When a sheet of Bi2SSeTe in R3m (1 layer) is calculated with DFT-LDA (remark: doubtful), the ionization potential (IP) is 6.01 eV.
When a sheet of ZnGeSb2 in P-4m2 (3 layers) is calculated with rev-vdW-DF2, the mean NN distance is 2.796 Å, the thickness d from the bottommost to the topmost atom is 14.61 Å and the average interlayer spacing is 5.502 Å.
When Sn2CGe in R3m is calculated with DFT-LDA, the formation energy per atom is 0.69 eV atom⁻¹.
We ran DFT (r2SCAN) on the (001) surface of HfTa2Si6 in C222 (19.9 Å film) and found that its mean NN distance is 2.583 Å, its vertical distance between the film's topmost and bottommost nuclei is 17.86 Å and its shortest interatomic distance is 2.548 Å.
When HgZn7SeS7 in Pm, no. 6 is calculated with SevenNet-l3i5 (machine-learned potential), the atomic volume is 21.5 Å³ per atom.
We ran PW91 on PbSnSTe (11-20) in R3m, no. 160 (film 6.5 angstroms in thickness) and found that its CBM depth below vacuum is 4.02 eV.
We ran DFT (PBEsol) on Mn2Sb (dimanganese antimonide) in P4/nmm, no. 129 (remark: not the ground state) and found that its length of lattice vector a is 3.872 Å, its c-axis length is 6.285 Å, its calculated density is 8.162 g/cm3, its mean NN distance is 2.644 Å and its shortest interatomic distance is 2.639 Å. Measurements on it find a = 4.077, c = 6.543 Å (tetragonal Cu2Sb-type, powder, 300 K, XRD Rietveld refinement) and a density of 7 g/cm³.
When CuGaW2O8 in P2, no. 3 is calculated with PBE0, the calculated widest band gap in the vicinity of the Fermi level is 2.258 eV and the calculated HOMO-LUMO energy gap ΔEHL is 2.258 eV.
When a (11-20)-oriented surface of CuInO2 (copper indium oxide) in R3m, no. 160 (film 5.1 angstroms in thickness) is calculated with DFT (PBEsol), the calculated E_gap is 0.00 eV.
We ran DFT (r2SCAN) on TaW3Mo2 in Amm2, no. 38 and found that its formation energy per atom is -0.07 eV atom⁻¹.
We ran DFT (PBEsol) on Na4GeO3 in Cc, no. 9 and found that its average electron effective mass is 1.65 m₀.
When Ge(P) in RbPb2PBr2 in P-6m2, no. 187 (1/4 substitution) is calculated with DFT-LDA (remark: doubtful: the moment doesn't fit the electron count, so bands are partly filled on this k-mesh), the net μ_spin per cell is 0.529 μB and the max. atomic spin moment ms is 0.031 μB.
We ran PBE+D3 on an ultrathin sheet of Sb2S3 (antimony trisulfide) in R-3m, no. 166 (2-layer) and found that its CBM depth below vacuum is 5.19 eV.
We ran PBE+D3(BJ) on the (11-20) surface of CdZnO2 in R3m (8.4 Å film) and found that its surface energy per unit area is 1.07 J/m^2.
When Li3Mg in Fm-3m, no. 225 is calculated with DFT-LDA, the atomic volume is 18.9 Å³ per atom.
We ran MACE-MPA-0 (machine-learned potential) on Hg2Mg5ZnS4Se4 in Imm2, no. 44 and found that its atomic volume is 25.8 Å³ per atom.
We ran DFT (PBEsol) on Na5Li3O4 in P-43m, no. 215 and found that its highest Γ-point phonon frequency of the simulation cell is 440.1 cm⁻¹.
When an ultrathin sheet of Si5C3 is calculated with DFT (PBE) (remark: doubtful: the cell and its end members may not have kept one structure), the mixing energy relative to isostructural C and Si sheets is 241.3 meV per atom.
When MoPt2-type VNi2 (001) (film 15.0 angstroms in thickness) is calculated with DFT (PBEsol), the work function Φ is 5.00 eV.
We ran DFT (PBEsol) on Va(In)× (site 1 of 2) in ScIn2GaO6 in R3, no. 146 (supercell size: 40 atoms) and found that its net μ_spin per cell is 2.999 μB and its max. atomic spin moment ms is 0.418 μB.
When Se(Pb)× in rock-salt lead selenide (supercell size: 32 atoms) is calculated with DFT (r2SCAN) (remark: doubtful: the moment doesn't fit the electron count, so bands are partly filled on this k-mesh), the net μ_spin per cell is 0.998 μB and the max. atomic spin moment ms is 0.382 μB.
When Mg4ZnO5 (010) in Immm, no. 71 (film 8.4 angstroms in thickness) is calculated with DFT-LDA, the ionization potential (IP) is 5.14 eV.
When AlTaCSi (11-20) in R3m, no. 160 (film 6.1 angstroms in thickness) is calculated with DFT (PBEsol), the surface energy per unit area is 2.13 J/m^2.
We ran AM05 on SrCaCd4Sb4 (010) in C2/m, no. 12 (film 4.7 angstroms in thickness) and found that its CBM depth below vacuum is 2.90 eV.